DFT results

Crystal  Symmetry  System  Method  Remark  Result  experiment
L12 MnNi3  -  +1.6% biaxial strain in the (001) plane  MEAM (force field)  -  cell volume per atom 11.4 Å^3/atom  unstrained MnNi3 (Pm-3m): volume 11.60 Å³/atom (diffraction)
trigonal yttrium zinc germanide (YZn2Ge2)  P-3m1  -  GGA-PBEsol  without LO-TO splitting  maximum zone-center phonon frequency (no LO-TO splitting) 221 cm⁻¹  -
cubic rhodium aluminide  P213  -  r2SCAN-L  -  cell volume per atom 13.9 Å^3/atom  -
BaO2  Cmcm  -1.2% uniaxial strain along [010]  HSE  -  theoretical lowest direct bandgap 4.437 eV  -
tetragonal HfZr2Al intermetallic  P4/mmm  -  DFT-LDA  doubtful  mean magnitude of the group velocity on the Fermi surface 2.932 10⁵ m/s  -
In4SeS3  Pm  -  r2SCAN+D3(BJ)  -  electron effective mass m* 0.16 mₑ  -
1T-TaSe2  P-3m1  +2% uniaxial strain along [1-100]  r2SCAN+D3(BJ)  -  wavenumber of the lowest-lying optical phonon at the Brillouin zone centre (negative if imaginary) 151.6 cm⁻¹  -
tetragonal niobium zirconium nitride (NbZrN)  P4/nmm  -  AM05  -  theoretical band gap 0.00 eV  -